Computed values

* high tridymite (SiO2), external pressure of 2 GPa: DFT (LDA) calculated VBM–CBM gap 5.38 eV; vs expt.: SiO2 (α-quartz, P3121) at ambient pressure: band gap 8.9 eV
* CaF2 (Pmc2_1): HSE06@PBE calculated VBM–CBM gap 8.62 eV; vs expt.: CaF2 (Fm-3m): band gap 11.8 eV
* anatase-type ZrO2, uniaxially strained by +1.5% along [001]: DFT (LDA) calculated VBM–CBM gap 3.96 eV; vs expt.: unstrained ZrO2 (P21/c): band gap 5.5 eV
* CoCu3 (Cmmm), uniaxial ε_[100] = +3%, ε_⊥ = 0: BLYP calculated VBM–CBM gap 0.00 eV
* Hf4Ti2SiGeO16 (P-4m2): DFT (r2SCAN) calculated VBM–CBM gap 4.40 eV
* Cs2NaYCl6 (Fm-3m): hybrid DFT (HSE06) calculated VBM–CBM gap 6.60 eV
* BiSbTe3 (P3m1), uniaxially strained by +3% along [11-20]: r2SCAN+D3(BJ) calculated VBM–CBM gap 0.27 eV
* GaTe, sheet, -1.2% biaxial strain in its plane: DFT (LDA) calculated VBM–CBM gap 1.53 eV
* MgZnO2 (P3m1): DFT-PBE calculated VBM–CBM gap 1.82 eV; vs expt.: MgZnO2 (alloy, P63mc): band gap 4.5 eV (film)
* CdMg2N2 (P-3m1): GW (G0W0@PBE) calculated VBM–CBM gap 0.76 eV
* SrCdVO4 (I4mm): DFT (r2SCAN) calculated VBM–CBM gap 0.00 eV
* Al4TeSeS2 (P3m1), on the lattice of Ga4TeSeS2: LAK calculated VBM–CBM gap 1.18 eV
* TiSi2O6 (C222), at 3 GPa: hybrid DFT (HSE06) calculated VBM–CBM gap 5.97 eV
* NaThCuS3 (Cmcm): hybrid DFT (HSE06) calculated VBM–CBM gap 2.83 eV
* TaMoPt2 (Pmm2), fixed WMoPt2 cell: DFT-PBEsol calculated VBM–CBM gap 0.00 eV
* HgZnSn2O6 (R3), (0001) in-plane biaxial strain of +2.4%, no out-of-plane cell relaxation: HSE06@PBE calculated VBM–CBM gap 1.72 eV